Within r2SCAN, Ru3Al2Si in Cmmm (+4.5% biaxial strain in the (100) plane, other dimensions held) is found to have an average nearest-neighbor distance of 2.593 Å, a shortest Si–neighbor distance in the first coordination shell of 2.583 Å and a distance from Si to its farthest first-shell neighbor of 2.600 Å.
HfWMn4 in F-43m, cubic was studied in LDA (remark: doubtful: it includes the strain energy of another functional's geometry), where its E_form equals -0.16 eV per atom.
Within r2SCAN, OsPd8 in I4/mmm, tetragonal is found to have a bulk modulus of 197 GPa.
Within EAM (force field), NiCu10Al3 in P3m1 (at 16 GPa) is found to have a mean atomic volume of 11.1 Å³ per atom.
VPt2S2Se4 in P3m1, trigonal (opposite spins on successive (0001) layers) was studied in rev-vdW-DF2, where its mean atomic volume equals 19.9 Å³ per atom.
Within mTASK, AgInSnTe4 in I-4, tetragonal is found to have a calculated lowest direct bandgap of 1.507 eV.
InAl3N3Sb in P3m1, trigonal was studied in rMS-RPBEl (remark: doubtful: it includes the strain energy of another functional's geometry), where its E_form equals -0.81 eV per atom.
Within PBEsol, Pu5Si3 in I4/mcm, tetragonal is found to have an average DOS within approximately ±0.4 eV of the Fermi level of 2.812 states/eV per atom, a spin polarisation in the vicinity of the Fermi level of 76.22 %, a modulus of rigidity (Hill average) of 14.59 GPa, a Young's modulus E in the Hill approximation of 40.89 GPa, a c11 of 120.0 GPa and a c12 of 62.93 GPa.
WPt5 in P4/mmm (at 4 GPa) was studied in LDA, where its average DOS within approximately ±0.2 eV of the Fermi level equals 1.197 states/eV per atom.
YCu2GeP in I4mm, tetragonal was studied in MACE-MPA-0 (machine-learned potential), where its modulus of rigidity (Hill average) equals 44.82 GPa, its Young's modulus E in the Hill approximation equals 116.5 GPa, its c11 equals 181.2 GPa, its c12 equals 58.29 GPa, its c13 equals 65.22 GPa and its c33 equals 136.5 GPa.
MnAl in Pm-3m, cubic (under biaxial strain of +0.8% in the (001) plane) was studied in MS1, where its average DOS within approximately ±0.2 eV of the Fermi level equals 0.575 states/eV per atom, its Fermi velocity averaged over the Fermi surface equals 5.091 10⁵ m/s, its spin polarisation in the vicinity of the Fermi level equals -30.64 %, its highest spin moment of any atom equals 3.134 μ_B, its E_strained − E_unstrained equals 0.078 meV atom⁻¹ and its avg. in-plane stress (+ = tension) equals 0.285 GPa. Experimentally, unstrained MnAl (τ, P4/mmm) has an ordered moment of 1.94 μB (for Mn).
GdCoPb5 in P4/mmm, tetragonal was studied in HSE06, where its average DOS within approximately ±0.2 eV of the Fermi level equals 0.464 states/eV per atom, its spin polarisation in the vicinity of the Fermi level equals -20.35 % and its highest spin moment of any atom equals 7.162 μ_B.
Within WC, RbAu3S2 in C2/m, monoclinic (remark: doubtful: it includes the strain energy of another functional's geometry) is found to have an E_form of -0.26 eV per atom.
HfTaSnS6 in Cm was studied in rev-vdW-DF2, where its average DOS within approximately ±0.2 eV of the Fermi level equals 0.244 states/eV per atom.
Within WC, W2S3 in P21/m, monoclinic (under biaxial strain of +1% in the (001) plane) is found to have an average DOS within approximately ±0.2 eV of the Fermi level of 0.347 states/eV per atom.
Ge3SiC2 in P1, triclinic (under 5 GPa) was studied in r2SCAN, where its average DOS within approximately ±0.2 eV of the Fermi level equals 0.060 states/eV per atom.
Within PBEsol, Ag2GeS3 in Cc, monoclinic (under biaxial strain of +1.5% in the (001) plane) is found to have a unit-cell edge length a of 6.802 Å, a b-axis length of 12.28 Å, a unit-cell parameter c of 6.580 Å, a ρ_calc of 4.866 g cm⁻³, an average nearest-neighbor distance of 2.321 Å and a shortest Ag–neighbor distance in the first coordination shell of 2.484 Å. When unstrained Ag2GeS3 (orthorhombic, Cmc21) is measured, the density is 4.82 g/cm³ (experimental).
Within WC, YLuN2 in P-3m1, trigonal (under biaxial strain of -1.2% in the (0001) plane) is found to have a calculated band gap of 0.00 eV.
Within r2SCAN, CaNi2AlSi in I-4m2, tetragonal is found to have a ρ_calc of 4.492 g cm⁻³, an average nearest-neighbor distance of 2.499 Å, a unit-cell edge length a of 3.958 Å, a unit-cell parameter c of 10.03 Å and a Si-site bond length averaged over the 4 nearest neighbours of 2.360 Å.
RbKNb2O6 in Amm2 was studied in HSE06, where its unit-cell edge length a equals 7.900 Å, its b-axis length equals 5.794 Å, its unit-cell parameter c equals 5.835 Å, its ρ_calc equals 5.053 g cm⁻³ and its average nearest-neighbor distance equals 2.057 Å.
PbSnZnTe3 in Imm2, orthorhombic was studied in r2SCAN, where its ρ_calc equals 7.065 g cm⁻³, its average nearest-neighbor distance equals 2.967 Å, its unit-cell edge length a equals 4.324 Å, its b-axis length equals 6.347 Å, its unit-cell parameter c equals 13.26 Å and its Zn-site bond length averaged over the 6 nearest neighbours equals 2.987 Å.
Zr3Ta3Si4 in Amm2, orthorhombic was studied in r2SCAN, where its mean atomic volume equals 17.1 Å³ per atom.
Cl in Cmce, orthorhombic (under 1.5 GPa) was studied in PET-OMat-S+D3(BJ) (machine-learned potential) (remark: without LO-TO splitting), where its maximum zone-center phonon frequency (no LO-TO splitting) equals 469 cm-1. When Cl (Cmce) at ambient pressure is measured, the highest zone-centre phonon is 540 cm⁻¹ (15 K, Raman spectroscopy).
V2MoAl in P42/mmc, tetragonal was studied in PBEsol, where its mean atomic volume equals 14.0 Å³ per atom.
Ni8AgIn3 in P-6m2, hexagonal was studied in HLE17 (remark: doubtful: the average over energy may be far from the value at the Fermi level itself, and can even change the other way), where its average DOS within approximately ±0.4 eV of the Fermi level equals 0.720 states/eV per atom.
Au2NiIn in I4/mmm, tetragonal was studied in HSE06, where its Debye temperature from elastic constants equals 163.8 K.
NiAgGa4 in P4/mmm, tetragonal was studied in PBEsol+SOC, where its average DOS within approximately ±0.2 eV of the Fermi level equals 0.357 states/eV per atom.
KRuAlH6 in P312, trigonal was studied in HSEsol, where its calculated band gap equals 3.31 eV.
Within SevenNet-l3i5 (machine-learned potential), ZrPd2In in Fm-3m is found to have a longitudinal sound speed in the polycrystalline material of 4.344 km s⁻¹, a shear sound speed (polycrystalline) of 1.680 km s⁻¹ and a Debye temperature from elastic constants of 215.3 K. Experimentally, it has a Debye temperature of 236 K (Heusler, ceramic, calorimetric, specific heat).
Within PBEsol, Zn2SiTe4 in I-42m is found to have a softest optical mode frequency at q = 0 (negative if unstable) of 57.12 cm-1, an average high-frequency dielectric constant of 9.810 and a long-wavelength index of refraction (isotropic average) of 3.132.
Within SevenNet-l3i5 (machine-learned potential), Ba2SrCaSe3S in P1 is found to have an E_form of -2.04 eV per atom.
FeGe2 in I4/mcm (+3% uniaxial strain along [100]) was studied in MACE-MPA-0 (machine-learned potential), where its mean atomic volume equals 14.9 Å³ per atom.